Calculated properties

| formula | space group | system | functional | remark | result | expt. |
|---|---|---|---|---|---|---|
| TiPd2In | P4/mmm, No. 123 | - | DFT (PBEsol) | - | ΔH_f -0.58 eV per atom | - |
| MnNiAl2 | P4/mmm, No. 123 | - | SCAN | - | net magnetic moment μ 0.72 Bohr magnetons per atom | Ni0.5Mn0.5Al (alloy, Pm-3m): saturation moment per atom 0.385 μB (4 K, vibrating sample magnetometry) |
| MnB4 | Immm, No. 71 | - | SCAN | - | near-Fermi-level density of states (DOS, window half-width ≈ 0.2 eV) 0.099 states/eV per atom; spin polarization near the Fermi level -20.66 %; maximum atom-resolved spin moment 0.688 μ_B | - |
| Na3GaTe4 | I-42m | - | vdW-DF-cx | doubtful: it includes the strain energy of another functional's geometry | ΔH_f -0.39 eV per atom | - |
| C4H7BrClNS2 | Cc, No. 9 | pressurized to 1 GPa | rVV10 | - | volume 12.1 Å³/atom | - |
| Cd5HgSTe5 | Pmm2, No. 25 | - | r2SCAN meta-GGA | - | electron effective mass m* 0.07 m_0 | - |
| FeBr4 | I-42m | - | r2SCAN+D3(BJ) | - | volume 30.2 Å³/atom | - |
| LaAgSbF | P4/nmm | -2% uniaxial strain along [001] | HSEsol | doubtful: the gap is so narrow that the bands may be crossed or inverted | calculated energy gap 0.14 eV | - |
| NbAg4 | C2/m, No. 12 | - | PET-OMat-S (machine-learned potential) | - | volume 17.8 Å³/atom | - |
| Pb3Zn2SeTe4 | R3m, No. 160 | - | vdW-DF2 | - | near-Fermi-level density of states (DOS, window half-width ≈ 0.2 eV) 0.107 states/eV per atom | - |
| Cu2NiSn3 | Cmmm, No. 65 | - | DFT (PBEsol) | - | near-Fermi-level density of states (DOS, window half-width ≈ 0.2 eV) 0.414 states/eV per atom; Voigt–Reuss–Hill shear modulus 35.85 GPa; E_Hill 96.05 GPa; Poisson's ratio from the Hill-averaged bulk and shear moduli 0.340; longitudinal wave velocity of the polycrystalline aggregate 4.203 km s⁻¹; polycrystalline shear wave velocity 2.071 km s⁻¹ | - |
| Ca3Au2Mg2Sb4 | P-3m1, No. 164 | - | DFT (PBEsol) | - | ΔH_f -0.77 eV per atom | - |